DFT results

1. Fe2P in P-62m: rev-vdW-DF2 net magnetic moment μ 0.97 μB/atom [lab value: saturation moment per atom = 0.9567 μB (hexagonal Fe2P type, magnetisation)]